Computed values

[HSE06] CaGaNO (Pca21): calculated smallest valence-to-conduction band gap at the same k-point = 3.099 eV
[LDA] BaNbSbO6 (P312): calculated smallest valence-to-conduction band gap at the same k-point = 2.357 eV
[HSE06+D3] β-TeO2, pressure: 4 GPa: calculated smallest valence-to-conduction band gap at the same k-point = 3.238 eV; vs expt.: TeO2 (Pbca) at ambient pressure: optical gap = 3.7 eV (optical absorption)
[HSE06] tetragonal beta-Bi2O3: calculated smallest valence-to-conduction band gap at the same k-point = 2.635 eV, optical transition energy (median) = 6.750 eV; vs expt.: band gap = 2.58 eV (β, tetragonal)